Simulation summary

* A15 V3Ga (space group Pm-3n): MS2 unit cell dimension a 4.772 Å; vs measured: a = 4.817 Å (A15)
* MnIrSn (space group F4̄3m): BEEF-vdW E_form -0.15 eV atom⁻¹
* lead tetraborate (space group Pmn2₁): revPBE E_form -2.07 eV atom⁻¹; vs measured: formation enthalpy = -683 kcal/mol (polycrystal, 298 K, solution calorimetry)
* Cs₂ZnGe₃Se₈ (space group P2₁2₁2₁): r2SCANh theoretical E_g (direct) 2.40 eV; vs measured: band gap = 2.31 eV (orthorhombic)
* Ca12Al14O33 (space group I-4): HSE06+D3 (remark: without LO-TO splitting) ω_max(Γ) 954 1/cm
* disodium octaborate (space group P2₁/c): r2SCAN+rVV10 volume 10.1 Å³ per atom; vs measured: volume = 10.47 Å³/atom (diffraction)
* BaCoF₄ (space group Cmc2₁): revPBE μ_spin(Co) 2.53 μ_B; vs measured: ordered moment = 3.4 μB (for Co, 4.7 K)
* w-indium nitride: B3LYP unit cell dimension a 3.575 Å, cell parameter along the c axis 5.779 Å; vs measured: a = 3.533, c = 5.692 Å
* ammonium dihydrogen arsenate (space group I4̄2d): B3LYP high-frequency dielectric constant 2.33
* Ag₂In₂GeSe₆ (space group Cc): DFT-PBE E_form -0.36 eV atom⁻¹
* paraelectric SbSI (space group Pnma): SCAN C33 25.3 GPa, C44 15.9 GPa, C66 12.7 GPa
* YAu₃ (space group Pmmn): DFT (r2SCAN) E_form -0.77 eV atom⁻¹